Simulation summary

compound, space group, case, functional, remark, result, experimental value
wurtzite MgTe, "P6_3mc, #186", -, PET-OMAD-S (machine-learned potential), -, V/N 33 Å³ per atom, volume 33.00 Å³/atom (diffraction)
TaMoSe4, Cm, -, GGA-PBE, doubtful: it includes the strain energy of another functional's geometry, ΔE_f -0.7 eV per atom, -
orthorhombic TiNiGe, "Pnma, #62", -, MACE-MPA-0+D3(BJ) (machine-learned potential), -, V/N 14 Å³ per atom, -
monoclinic SnPbGe2Se2S2, "Pm, #6", -, HSE06@PBE, -, calculated VBM–CBM gap 1.3 eV, -
CdSb4, P21/c, "(001) surface, 4.5 Å film", RPBE, doubtful: it includes the strain energy of another functional's geometry, surface energy 0.2 J/m^2, -
Th2Cu, -, "(101) film, about 9 Å thick, with Au for the outermost Cu", r²SCAN, -, DOS within ~0.2 eV of E_F 1.201 states/eV per atom, -
orthorhombic TiNiSi2, "Pmn2_1, #31", "(100)-oriented surface, 7.6 Å thick layer", r²SCAN, doubtful: it includes the strain energy of another functional's geometry, surface energy 1.5 J/m^2, -
rhombohedral NaTaO3, "R-3, #148", -, MACE-MPA-0+D3(BJ) (machine-learned potential), -, V/N 13 Å³ per atom, NaTaO3 (Pnma): volume 12.54 Å³/atom (diffraction)
orthorhombic TiVO4, "Cmmm, #65", "(100)-oriented surface, 6.4 Å thick layer", DFT-LDA, -, WF 5.7 eV, -
monoclinic BiSb3SeTe5, "Cm, #8", -, PET-OMat-S (machine-learned potential), -, incompressibility 10 GPa, -
orthorhombic SnSi2Ge3, "Imm2, #44", -, GGA-PBE, -, min. optical phonon freq. at Γ (imag. as negative) 64.44 cm⁻¹, -
monoclinic Co2Os, "C2/c, #15", -, GGA-PBEsol, -, avg. distance from Os to its 12 NNs 2.520 Å; avg. distance from Co to its 12 NNs 2.514 Å, -